DFT results

Compound & Space group & Case & Functional & Result & experiment \\
\hline
anti-CdCl2-type Cs2O & R-3m & -1.5% biaxial strain in the (0001) plane & r2SCAN meta-GGA & softest optical mode frequency at q = 0 (negative if unstable) 51.99 cm-1 & - \\
rock-salt zirconium nitride & Fm-3m & - & optB88-vdW & mean atomic volume 12.2 A^3/atom & volume 11.99 Å³/atom (diffraction) \\